First-principles data

DFT (r2SCAN) predicts that LiSrZnF$_6$ in P312 (-0.75% biaxial strain in the (0001) plane) has a DOS within ~0.2 eV of E$_F$ of 1.027 states/eV per atom, a strain energy per atom of 0.375 meV/atom and a mean in-plane stress σ$_∥$ (positive = tensile) of -0.655 GPa.
DFT (r2SCAN) predicts that Sc5C3N in P63mc has a density of 3.258 g/cm³, a mean nearest-neighbour (NN) spacing of 2.137 Å, a unit-cell parameter a of 3.740 Å, a lattice parameter c of 23.13 Å and an average distance from the Sc site to its first coordination shell of 2.172 Å.
hybrid DFT (HSE06) predicts that silicon dioxide in C2 (-0.75% uniaxial strain along [100]) has a computed direct band gap of 7.546 eV. Experiment gives unstrained SiO2 (P42/mnm) an optical gap of 8.75 eV (single crystal, 290 K, optical absorption threshold).
PET-OMat-S (machine-learned potential) gives Ag$_{10}$InSn in C2/m an average volume per atom of 19 Å³ per atom.
PBEsol+SOC gives InAl3AsSb3 in Amm2 an average volume per atom of 29 Å³ per atom.
vdW-DF3-opt1 gives silicon carbide in P$\bar{6}$m2 an average volume per atom of 14 Å³ per atom. In the lab, SiC (27-layer polytype, R3m) shows a volume of 10.34 Å³/atom (diffraction).
DFT-LDA gives Ga$_4$TeSe$_2$S in Pm (remark: doubtful) a CBM effective mass of 0.20 m_0.
r2SCAN+SOC predicts that Ta$_3$MoGe$_2$C$_2$ in P3m1 has a ΔH$_f$ of -0.4 eV per atom.